DFT results

trigonal Co-Au compound Co7Au2 [P-31m, #162] by DFT-HSE06 => computed band gap 0.00 eV
CoPtCuAl3 [Cmmm] by DFT-r2SCAN => formation energy -0.61 eV per atom
rhombohedral sodium cadmium arsenide Na4CdAs2 [R-3m, #166] by DFT-HSE06 => elastic Debye temperature 216.5 K
trigonal KNaZnCdSbAs [P3m1, #156] by PET-OMAD-S (machine-learned potential) => volume 27.1 Å³ per atom
TiPt5P [P4/mmm] by WC => density of states within about 0.2 eV of the Fermi level 0.611 states/eV per atom
tetragonal Mn-Al compound Mn3Al4 [I4/mmm, #139] by PET-OMat-S (machine-learned potential) => shear modulus (Hill average) 77.24 GPa, Young's modulus (Hill average) 194.8 GPa, elastic constant C11 187.3 GPa, elastic constant C12 141.4 GPa, elastic constant C13 100.5 GPa, elastic constant C33 173.8 GPa
Cs2PbZn2S4 [C2/m] by DFT (LDA) (remark: doubtful: it includes the strain energy of another functional's geometry) => formation energy -0.98 eV per atom
NiAl3 [Pmmm] by DFT-r2SCAN => density of states within about 0.2 eV of the Fermi level 0.380 states/eV per atom, mean Fermi velocity 7.850 10⁵ m/s
cubic molybdenum oxide MoO2 [Pa-3, #205], fixed RuO2 cell by WC => density of states within about 0.4 eV of the Fermi level 0.600 states/eV per atom, spin polarisation near the Fermi level 18.87 %, largest spin moment on one atom 1.338 μB
tetragonal Rh-Ir-Al compound Rh3IrAl4 [P4/mmm, #123], external pressure of 2.5 GPa by DFT-PBEsol => volume 13.0 Å³ per atom
tetragonal cesium rhodium fluoride Cs2RhF5 [P4/mmm, #123] by SCAN+rVV10 => net magnetic moment 0.00 μB per atom
orthorhombic Mg-Cd-In-Cu compound Mg2Cd3InCu2 [C222, #21], fixed Mg2Cd3AgCu2 cell by vdW-DF-C09 (remark: doubtful) => density of states within about 0.2 eV of the Fermi level 0.350 states/eV per atom
orthorhombic Hf-Co compound Hf5Co [Cmmm, #65], fixed Nb5Co cell by DFT-HSE06 => density of states within about 0.2 eV of the Fermi level 0.673 states/eV per atom
cubic WO3, external pressure of 20 GPa by MN12-SX (remark: doubtful) => mean electron effective mass 0.27 electron masses [experiment: WO3 (P21/c) at ambient pressure: electron mass = 0.9 m_e (298 K, approximate value)]
hexagonal tungsten telluride WTe2 [P-6m2, #187], -1.5% biaxial strain parallel to (0001), zero out-of-plane strain by HSE03 => computed band gap 1.18 eV [experiment: WTe2 (Pmn21): band gap = 0.07 eV (nanostructure, 1 layer, micro-focus laser ARPES at 30-40 K)]
hexagonal Y-Pd-Ga compound YPdGa [P-62m, #189], biaxially strained by -0.8% in the (0001) plane by r²SCAN-L (remark: doubtful) => density of states within about 0.2 eV of the Fermi level 0.675 states/eV per atom, energy relative to the unstrained cell 0.667 meV/atom